Formula & Symmetry & Case & Functional & Mean atomic volume [Å3/atom] & experiment \\
\hline
AgMnS2 & P63/mmc & - & MACE-MPA-0 (machine-learned potential) & 18.3 & - \\
thortveitite-type In2Ge2O7 & C2/m & - & PBEsol & 13.0 & volume 12.54 Å³/atom (diffraction) \\
V2Mn3CoPb2 & R3m & - & r²SCAN+rVV10 & 13.7 & - \\
niobium cobalt nickel silicide (NbCo2NiSi5) & #156 & +0.5% [1-100] uniaxial strain & r²SCAN & 13.5 & - \\